Computed values

Calculations on rhombohedral indium sulphide in #167 with strained cells' stresses (r²SCAN) yield a longitudinal modulus used as AMSET input of 120 GPa.

With G0W0 from r²SCAN, we obtain for monoclinic In2Te2S in #9 an onset energy of fast electron-initiated impact ionization (G0W0) of 5.35 eV, a G0W0 onset of fast hole-initiated impact ionisation of 4.1 eV, a one-shot GW lifetime of electrons 15 eV above the bottom of the conduction band of 0.52 fs and a computed G₀W₀ bandgap E_g entering the impact ionisation rates of 2.19 eV.

With r²SCAN+rVV10, we obtain for the (0001) face of rhombohedral Sb2TeS2 in #160 a surface energy of 0.20 J m⁻².

Calculations on tetragonal Ga2SiTe in #122 with Boltzmann equation in the hybrid HSE06 yield an off-diagonal share of the lattice thermal conductivity at room temperature in an HSE06 BTE calculation of 1.03 %, a ratio of maximum to minimum directional lattice thermal conductivity at room temperature from the Boltzmann transport equation with HSE06 of 1.15, a lowest principal lattice thermal conductivity (LTC) at room temperature from an HSE06 phonon BTE calculation of 10.17 W/m-K, an average frequency-normalised phonon broadening at room temperature at the HSE06 level of 0.6 % and an orientationally averaged κ_ph at room temperature from the BTE with HSE06 force constants of 11.18 W/m-K.

With r²SCAN, we obtain for tetragonal TiV3C4 in #139 a ΔE_f of -0.64 eV atom⁻¹.

With r²SCAN+rVV10, we obtain for orpiment (As2S3) in P21/c a magnetic moment per atom of 0.00 μB per atom.

With G0W0 from r²SCAN (with r²SCAN's spin-orbit coupling added), we obtain for orthorhombic Mg2CdSeS2 in #36 a computed G0W0+SOC direct band gap of 4.07 eV and a computed offset of the smallest direct gap above the band gap in G0W0 with SOC of 0.00 eV.

Calculations on the (011) face of orthorhombic barium chloride with r²SCAN yield a surface energy of 0.29 J m⁻².

With r²SCAN, we obtain for hexagonal LiRu6P4 in #187 a square root of the Fermi-surface average of v_F² of 3.29 10⁵ m/s, an intraband plasma frequency for a-axis polarisation of 2.19 eV, a Drude plasma frequency for E ∥ b of 2.19 eV and a plasma frequency along the c axis of 3.96 eV.

With Ziman's formula (on r²SCAN's electron-phonon coupling, with PBEsol's spin-orbit correction), we obtain for orthorhombic ScPtZn in #63 a temperature coefficient of the phonon-limited resistivity at room temperature (r2SCAN, with any spin-orbit correction) of 0.358 % per K.

Calculations on alpha2-trititanium aluminide (wavelength: 633, thickness: 10) with GGA-PBEsol yield a mean absorption cross section per unit volume of a small sphere in water at wavelengths from 400 to 700 nm of 11.8 μm² per μm³, a mean absorption cross section per unit volume of a small sphere in water at wavelengths from 700 to 1350 nm of 4.6 μm² per μm³ and a mean imaginary relative permittivity ε″ due to interband transitions in the 800–2500 nm range of 50.0.

With HSE06 with spin-orbit coupling where it matters, at 300 K, we obtain for BaCaGe in Pnma a hole density-of-states effective mass (HSE06) of 2.75 m₀.

With r²SCAN, we obtain for orthorhombic Er4Ni3Ir in #25 (remark: 4f moments left out) a magnetic moment per atom of 0.00 μB per atom.

With r²SCAN, we obtain for cubic CoSnSi in #216 a magnetic moment per atom of 0.00 μB per atom.

Calculations on tetragonal Ba3Sn2O7 in #139 with r²SCANh yield a static relative permittivity of 16.5.

With HSE, we obtain for trigonal Mg3MnTe4 in #164 a computed band-gap energy of 1.53 eV.

Calculations on orthorhombic La3Au4Si4 in #71 with r²SCAN yield an intraband plasma energy at the r2SCAN level of 2.95 eV, a r2SCAN resistivity of a square wire of width 8 nm at room temperature of 58.2 μΩ-cm, a phonon contribution to the resistivity at 77 K (Ziman formula, r2SCAN meta-GGA) of 8.95 μΩ-cm, a Drude mean free time of electrons at room temperature from the r2SCAN functional of 10.9 fs, a temperature coefficient of resistivity (TCR) due to electron-phonon scattering at room temperature of 0.360 % per K and a resistivity anisotropy ρ_max/ρ_min (r2SCAN) of 3.23.

With HSE06, with r²SCAN's spin-orbit correction, we obtain for trigonal Sr2Bi2S5 in #164 a computed photodiode E_g of 1.19 eV.

With r²SCAN+rVV10, we obtain for the (10-1) face of monoclinic Pr2Er3Se6 in #12 a work function φ of 2.89 eV.

Calculations on tetragonal copper(II) chromite in #141 with r²SCAN+U (remark: without scattering by spins) yield a lattice thermal conductivity along the a axis at room temperature from the Boltzmann transport equation with r2SCAN+U of 6.82 W/m-K, a lattice contribution to the thermal conductivity along b at room temperature (Peierls–Boltzmann equation, r2SCAN with a Hubbard U correction) of 6.82 W/m-K, a c-axis lattice thermal conductivity at room temperature from the Boltzmann transport equation with r2SCAN+U of 6.04 W/m-K, a maximum directional κ_L at room temperature from the r2SCAN+U phonon Boltzmann transport equation of 6.82 W/m-K and a r2SCAN+U BTE mean phonon thermal conductivity at room temperature neglecting phonon-isotope scattering of 6.59 W/m-K.

With r²SCAN, we obtain for the (210) face of cubic SrPtSi in #198 a surface energy of 1.16 J m⁻².

Calculations on LaMo2O6 in P21 with r²SCAN+U yield a K_0 of 131 GPa.

With r²SCAN, we obtain for orthorhombic Mg2ZnGa3 in #63 a V/N of 17.9 Å^3/atom.

With PBE0, we obtain for trigonal dysprosium(III) oxide in #164 a V/N of 13.4 Å^3/atom. Experimentally, Dy2O3 (Ia-3) has a volume of 15.01 Å³/atom (diffraction).

With AMSET, without screening, in r²SCAN with spin-orbit coupling, we obtain for double perovskite La2MgPtO6 (temperature: 900, carriers: electrons, doping: 19) a μ_e (AMSET, 900 K) of 0.0 cm²/(V s), a S (AMSET, n_e = 10¹⁹ cm⁻³, T = 900 K) of -573 μV K⁻¹ and a (S²σ)_max (n-type, T = 900 K, AMSET) of 2.1 μW/(cm K²).

With r²SCAN, we obtain for rhombohedral Sc3Ti5N8 in #166 (spin-orbit: if heavy) a minimum over directions of the phonon-limited resistivity ρ at room temperature (r2SCAN, with SOC correction if any) of 22.91 μΩ-cm, a maximum-to-minimum directional resistivity ratio from r2SCAN with any spin-orbit coupling correction of 1.04, a ρ_ph(77 K) from Ziman's formula (r2SCAN, with any SOC correction) of 1.81 μΩ-cm, a temperature coefficient of resistivity (TCR) due to electron-phonon scattering at room temperature of 0.452 % per K, a r2SCAN Drude scattering time τ of electrons at room temperature, including any SOC correction of 7.6 fs and an ω_p (r2SCAN + SOC correction, if any) of 5.26 eV.

With r²SCAN, we obtain for the (11-26) face of rhombohedral ordered Cd0.8Zn0.2Te in #160 a surface energy of 0.40 J m⁻².

Calculations on the (110) face of cubic Tm4RhAg in #216 with r²SCAN yield a surface energy of 1.21 J m⁻².

With r²SCAN, we obtain for Ca3Co2O6 in R-3c a density of 4.54 g/cm3, a formation energy ΔE_cp relative to the most competing phases of 37 meV/atom and a cohesive energy (E_coh) of 5.35 eV atom⁻¹.

Calculations on Ni6Si2B in P-62m with r²SCAN yield a modulus of elasticity in shear of 87 GPa and a modulus of elasticity in tension of 231 GPa.

With r²SCANh, we obtain for triclinic SrLa2Mg3Sb2O12 in #1 a static relative permittivity of 20.2.

Calculations on the (100) face of orthorhombic PdCd6 in #63 with r²SCAN yield a work function φ of 3.98 eV.